Computed values

Bi₅SbSe₂Te₇ (P3m1) by r2SCAN+D3(BJ) -> mean atomic volume 33.2 Å^3/atom
zirconium orthogermanate (P-4m2) by DFT-PBE -> ΔHf -2.29 eV atom⁻¹
ZrSSe (Cm) by rVV10 -> average nearest-neighbor distance at the 6-coordinate Zr site 2.656 Å
TaBaO₃ (Pm-3m) by DFT-PBE -> Poisson's ratio (Voigt–Reuss–Hill average) 0.277, polycrystalline longitudinal sound velocity 5.917 km/s, speed of sound (shear waves, polycrystal) 3.284 km/s, θD from the mean sound velocity 451.0 K
BiMgK (P4/nmm) by DFT (LDA) -> θD from the mean sound velocity 186.4 K [experiment: Debye temperature = 212 K (single crystal, calorimetric, T^3 term of heat capacity)]
ordered Hf₀.₃₇₅Zr₀.₆₂₅N (P3m1) by DFT (LDA) -> D(E) averaged from about 0.4 eV below to about 0.4 eV above EF 0.252 states/eV per atom, energy relative to the P-6m2 ordering with 38% unlike pairs 0.482 meV/atom
CdTlMg₁₀ (C2) by revTPSS -> D(E) averaged from about 0.4 eV below to about 0.4 eV above EF 0.378 states/eV per atom
zinc-blende CdTe (F-43m) by HSE06@PBE -> computed minimum direct energy gap 1.260 eV [experiment: band gap = 1.4 eV (298 K, direct)]
CuAu-ordered GaSb₀.₅As₀.₅ by SevenNet-0 (machine-learned potential) -> ΔHf -0.22 eV atom⁻¹
TiZrHf₂O₈ (C222), +3.6% biaxial strain in the (001) plane, other dimensions held by DFT-PBEsol (remark: doubtful) -> orientationally averaged effective hole mass (harmonic average) 2.240 m0
Mn₆Na₃O₁₃ (C2/m) by PBE+U -> lattice parameter along the a axis 14.54 Å, b 3.849 Å, lattice constant c 9.089 Å, conventional-cell β 100.0 deg
TiHf₂Ba₃O₉ (P4/mmm) by DFT-r2SCAN -> mean atomic volume 13.9 Å^3/atom
MoHf₅C₄ (P-3m1) by LAK -> D(E) averaged from about 0.2 eV below to about 0.2 eV above EF 0.341 states/eV per atom
TaNb4N5 (Cm) by DFT-r2SCAN -> shortest Nb–neighbor distance in the first coordination shell 2.228 Å, largest Nb–ligand distance in the first coordination shell 2.242 Å
BaAl2SnO6 (R32) by DFT-PBEsol -> computed minimum direct energy gap 0.309 eV
Mg₂GeSiN₄ (Pc), at 2.5 GPa by SevenNet-0 (machine-learned potential) -> mean atomic volume 11.3 Å^3/atom
TiScLa₂O₆ (P4/mmm) by PET-OMat-S (machine-learned potential) -> mean atomic volume 13.0 Å^3/atom
AuCa₂As (Fm-3m), +3% biaxial strain in the (110) plane, other dimensions held by DFT-PBEsol -> mean nearest-neighbour (NN) spacing 3.126 Å, shortest Au–neighbor distance in the first coordination shell 3.131 Å, largest Au–ligand distance in the first coordination shell 3.185 Å
ordered Sn₀.₃Si₀.₇ (Imm2) by SevenNet-0 (machine-learned potential) -> Voigt–Reuss–Hill shear modulus 28.07 GPa, E_VRH 73.57 GPa
copper dialuminide (I4/mmm) by MACE-MPA-0 (machine-learned potential) (remark: without LO-TO splitting) -> highest phonon wavenumber at q = 0 (without LO–TO splitting) 231 cm⁻¹
V3Mn3Sn2 (Amm2) by SevenNet-l3i5 (machine-learned potential) -> mean atomic volume 14.6 Å^3/atom
GaInNAs (P3m1) by DFT-PBEsol -> lattice parameter along the a axis 3.605 Å, lattice constant c 6.618 Å, theoretical density 6.096 g/cm³, mean nearest-neighbour (NN) spacing 2.237 Å, shortest As–neighbor distance in the first coordination shell 2.516 Å, largest As–ligand distance in the first coordination shell 2.552 Å
Ga2AlSb3 (Imm2), +3% uniaxial strain along [100], other dimensions held by DFT-PBE -> elastic strain energy 6.715 meV/atom, tension-positive uniaxial stress 2.370 GPa
Al₁₂Mo₂NbTa (Pmmm) by DFT-PBEsol -> ΔHf -0.32 eV atom⁻¹
ordered Hf₀.₇₅Zr₀.₂₅Se₂ (Amm2) by DFT-PBEsol -> mean atomic volume 23.0 Å^3/atom
Na2Zn2CSe (P4mm) by DFT-PBEsol -> lattice parameter along the a axis 3.840 Å, lattice constant c 7.116 Å, theoretical density 4.237 g/cm³, mean nearest-neighbour (NN) spacing 2.448 Å, shortest Se–neighbor distance in the first coordination shell 2.795 Å, largest Se–ligand distance in the first coordination shell 2.867 Å
γ-CuI (F-43m), at 2 GPa by DFT-PBE -> mean atomic volume 26.8 Å^3/atom [experiment: CuI (F-43m) at ambient pressure: volume = 27.74 Å³/atom (diffraction)]
AgPtTi₂ (P4/mmm) by DFT-PBEsol (remark: doubtful) -> Fermi-surface average of vF 3.031 10⁵ m/s
Ru₃LaSi₂ (P6/mmm), -1.2% biaxial strain in the (0001) plane by DFT (LDA) -> computed bandgap 0.00 eV [experiment: unstrained Ru3LaSi2 (phase not stated): band gap = 0 eV (a metal, no gap)]
AlPtWTi (P4mm) by SevenNet-l3i5 (machine-learned potential) -> bulk modulus K 198 GPa
Al₂YLaO₆ (I-42m) by mBJ -> computed bandgap 4.95 eV
ReSSe (P6₃mc) by optB88-vdW -> D(E) averaged from about 0.2 eV below to about 0.2 eV above EF 0.727 states/eV per atom